First-principles data

PBEsol+DMFT gives rhombohedral CuLaSe3 [R-3c, #167] a largest long-lived d-shell local moment in the paramagnetic state of 0.007 Bohr magnetons, a largest instantaneous d-shell moment m_inst of 0.320 Bohr magnetons and a quasiparticle mass enhancement factor m*/m_b of 1.001.

PBEsol+DMFT gives tetragonal Sn2Co4CuMn [P4/mmm, #123] (+0.75% biaxial strain in the (001) plane) a largest long-lived d-shell local moment in the paramagnetic state of 3.343 Bohr magnetons and a largest instantaneous d-shell moment m_inst of 3.534 Bohr magnetons.

PBEsol predicts that A15 trichromium silicide has an electronic DOS in a window of about ±0.2 eV centered on the Fermi energy of 0.690 states/eV per atom.

PBEsol+D3 gives hexagonal arsenic(II) sulfide [P63mc, #186] (remark: doubtful: it includes the strain energy of another functional's geometry) a relative energy E_rel (reference: C2/c structure) of 463.3 meV atom⁻¹.

LDA gives tetragonal NpAsSe [P4/nmm, #129] an electronic DOS in a window of about ±0.2 eV centered on the Fermi energy of 2.125 states/eV per atom, a spin polarization near E_F of 90.59 % and a highest spin magnetic moment among all atomic sites of 3.281 Bohr magnetons.

r2SCAN predicts that YGe2 [I4/mmm] has a formation energy of -0.38 eV/atom.

rSCAN gives trigonal FeAcO6Br [P312, #149] (on the lattice of AcFeO6I) (remark: doubtful) an electronic DOS in a window of about ±0.2 eV centered on the Fermi energy of 0.440 states/eV per atom, a spin polarization near E_F of -11.77 % and a highest spin magnetic moment among all atomic sites of 2.571 Bohr magnetons.

HSE06+D3(BJ) gives orthorhombic RuOCl2 [Immm, #71] (at 4 GPa) an average volume per atom of 16.4 Å3/atom.

rev-vdW-DF2 gives hexagonal Ti2CSb [P63/mmc, #194] a theoretical bandgap of 0.00 eV.

LDA gives tetragonal RhSc2Mg [P4/mmm, #123] a theoretical bandgap of 0.00 eV.

HSE06 gives trigonal NiPdCoFe3 [P3m1, #156] (remark: doubtful: it includes the strain energy of another functional's geometry) a formation energy of -0.11 eV/atom.

PBEsol predicts that trigonal SnZnCl6 [P-3, #147] has an electron effective mass of 0.79 m_e.

TASK predicts that trigonal silicon(IV) selenide [P-3m1, #164] (+2.25% biaxial strain in the (0001) plane) has a theoretical E_g^dir of 2.098 eV.

r2SCAN+D3(BJ) predicts that C6N6S3 [P21] (at 2 GPa) has a m_h* (harmonic average over directions) of 2.584 m_e.

SevenNet-0 (machine-learned potential) gives WCo4Rh4 [Cm] (+2% biaxial strain in the (100) plane) an average volume per atom of 13.1 Å3/atom.

CHGNet 0.3.0 (machine-learned potential) gives ZnGaAlS4 [I-4] (at 2 GPa) an average volume per atom of 20.7 Å3/atom.

PBEsol gives rhombohedral ZnMgC2N4 [R-3m, #166] an electron effective mass of 0.85 m_e.

PBEsol gives trigonal TiMo2SiC4 [P3m1, #156] an elastic modulus C33 of 335.9 GPa, an elastic modulus C44 of 34.37 GPa, a Voigt-Reuss-Hill Poisson ratio ν_VRH of 0.383, a polycrystalline P-wave velocity of 7.199 km s⁻¹, an aggregate shear-wave velocity V_S of 3.131 km s⁻¹ and a Debye temperature (elastic) of 459.8 K.

r2SCAN predicts that D03 triiron aluminide (-3.6% uniaxial strain along [111]) has an electronic DOS in a window of about ±0.2 eV centered on the Fermi energy of 0.749 states/eV per atom, a mean Fermi speed of 3.482 10⁵ m/s, a spin polarization near E_F of -54.23 % and a highest spin magnetic moment among all atomic sites of 2.633 Bohr magnetons. In experiments on unstrained Fe3Al (Fm-3m), the ordered moment is 2.18 μB (for Fe).

r2SCAN gives tetragonal barium iron molybdenum oxide [P4/mmm, #123] (remark: doubtful) a formation energy of -2.59 eV/atom.

r2SCAN gives monoclinic Pb4Cs4I3Cl9 [Pm, #6] (+3% biaxial strain in the (100) plane, other dimensions held) a theoretical E_g^dir of 3.067 eV.

PBEsol gives NaB6C [Amm2] (+2% biaxial strain in the (001) plane) an electron effective mass of 0.35 m_e.

CAM-B3LYP predicts that Sr4TeSe3 [P4/mmm] has a theoretical E_g^dir of 5.572 eV.

r2SCAN+SOC gives Zr2Au4Ag3 [C2/m] a theoretical bandgap of 0.00 eV.

PET-MAD-S 1.6 (machine-learned potential) predicts that trigonal Al2TaHf3C2 [P-3m1, #164] has a formation energy of -0.74 eV/atom.

vdW-DF predicts that orthorhombic silyl chloride [Cmc21, #36] has a theoretical E_g^dir of 5.525 eV.

LDA gives tetragonal Ni2BeSi [P4/mmm, #123] (remark: without LO-TO splitting) a top zone-centre optical mode of 469 1/cm.

SevenNet-0+D3(BJ) (machine-learned potential) predicts that LiScZr2O6 [R3] has a formation energy of -3.26 eV/atom.

mTASK predicts that hexagonal Ga2Pu [P6/mmm, #191] (+2.25% biaxial strain in the (11-20) plane, other dimensions held) has a net spin moment of 2.04 μ_B/atom.

r2SCAN predicts that triclinic Al3In3P2Sb3As [P1, #1] has a theoretical E_g^dir of 0.850 eV.

LDA predicts that hexagonal CoPd3 [P63/mmc, #194] (+0.75% biaxial strain in the (0001) plane) has a net spin moment of 0.78 μ_B/atom. Experiment gives unstrained CoPd3 (alloy, Fm-3m) a saturation moment per atom of 0.85 μB (magnetic induction).

mBEEF gives rhombohedral MgPb4Se3Te2 [R-3m, #166] (remark: doubtful: it includes the strain energy of another functional's geometry) a formation energy of -0.59 eV/atom.